First-principles data

According to PBEsol, Mn$_{3}$Al [I4/mmm] (under biaxial strain of +2% in the (001) plane) has a net magnetic moment of 0.3 μB per atom.
At the PBE+D3(BJ) level, Li$_{3}$PS$_{4}$ [I$\bar{4}$2m] (under biaxial strain of +0.75% in the (110) plane) (remark: doubtful) shows a hole mass (harmonic mean over directions) of 1.496 m_e.
According to PBEsol, Na$_{2}$BeSiO$_{4}$ [Pc] has a volume of 11 Å³ per atom. In experiments on Na2BeSiO4 (Pca21), the volume is 10.51 Å³/atom (diffraction).
At the MACE-MPA-0 (machine-learned potential) level, a sheet of TiSnS4 (+3% uniaxial strain along a shortest lattice vector) shows an energy relative to the unstrained cell of 7.351 meV/atom and a uniaxial stress, positive in tension of 2.067 N/m.
At the PBEsol level, Rb$_{2}$PbCdCl$_{6}$ [P4/mmm] shows a mean electron effective mass of 0.38 electron masses.
At the PBE level, In$_{2}$AlP$_{3}$ [I$\bar{4}$m2] shows a hole mass (harmonic mean over directions) of 0.202 m_e, a shear modulus (Hill average) of 35.72 GPa, a Young's modulus (Hill average) of 90.98 GPa, an elastic constant C11 of 122.8 GPa and an elastic constant C12 of 28.04 GPa.
At the MACE-MPA-0 (machine-learned potential) level, HfCr2N3 [I4/mmm] (remark: without LO-TO splitting) shows a highest zone-center phonon frequency of 434 cm⁻¹.
At the PBE level, L12 Fe$_{3}$Ni shows a net magnetic moment of 1.8 μB per atom.
According to PBEsol, δ′-NbN [P6$_{3}$/mmc] (uniaxial [0001] strain of +2.4%, laterally clamped) (remark: without LO-TO splitting) has a highest zone-center phonon frequency of 627 cm⁻¹.
According to PBEsol, CaVCl$_{5}$ [C2/c] has a computed band gap of 0.0 eV.
At the PBEsol level, tetragonal LiInO$_{2}$ (under biaxial strain of -1.5% in the (001) plane) shows a lowest optical phonon at the zone centre (negative if imaginary) of 121.7 cm⁻¹, a mean electronic relative permittivity of 4.322, a long-wavelength refractive index (mean over directions) of 2.079 and a birefringence (extraordinary less ordinary index) of 0.005.
At the PBE level, TaNiSi [F$\bar{4}$3m] shows a bulk modulus of 187 GPa.
At the PBEsol level, PtCdSeTe [P4/mmm] shows a lowest optical phonon at the zone centre (negative if imaginary) of 28.33 cm⁻¹.
At the PBEsol level, HfTiW$_{2}$Mo$_{2}$ [Imm2] (under biaxial strain of -1% in the (001) plane) shows a volume of 17 Å³ per atom.
At the PBEsol level, ordered Sn$_{1.5}$Ge$_{0.5}$C [I$\bar{4}$m2] (uniaxial [110] strain of +1.5%, laterally clamped) (remark: doubtful) shows a density of states within about 0.2 eV of the Fermi level of 0.106 states/eV per atom.
At the PBE level, MgHg$_{2}$SeTe$_{2}$ [P3m1] (fixed MgCd$_{2}$SeTe$_{2}$ cell) shows a shear modulus (Hill average) of 12.37 GPa, a Young's modulus (Hill average) of 33.58 GPa, an elastic constant C11 of 59.31 GPa, an elastic constant C12 of 31.55 GPa, an elastic constant C13 of 26.64 GPa and an elastic constant C33 of 63.54 GPa.
At the PBEsol level, Mn3HgSTe3 [P3m1] shows a net magnetic moment of 1.8 μB per atom.
According to MS2, HfV [P-6m2] has a computed band gap of 0.0 eV.
At the PBEsol level, Mg$_{5}$HgS$_{3}$Te$_{3}$ [P3m1] (remark: doubtful: the gap is so narrow that the bands may be inverted) shows a hole mass (harmonic mean over directions) of 0.425 m_e.
According to PBE, GeSi$_{5}$C$_{6}$ [P3m1] (remark: doubtful: the differences between the cells may be largely numerical noise or rounding) has a mean electron effective mass of 0.44 electron masses.
According to WC, a sheet of BiInSe2Te has a computed band gap of 0.8 eV.
At the SevenNet-0 (machine-learned potential) level, Sc3AlO6 [R3] shows a shear modulus (Hill average) of 84.65 GPa, a Young's modulus (Hill average) of 219.8 GPa, an elastic constant C11 of 316.3 GPa, an elastic constant C12 of 149.0 GPa, an elastic constant C13 of 115.9 GPa and an elastic constant C33 of 255.4 GPa.
At the PBE level, VFeCoZn [P-43m] shows a largest spin moment on one atom of 0.000 μB.
According to PET-OMat-S (machine-learned potential), GaBP$_{2}$ [P3m1] (under biaxial strain of -0.8% in the (0001) plane) has a volume of 16 Å³ per atom.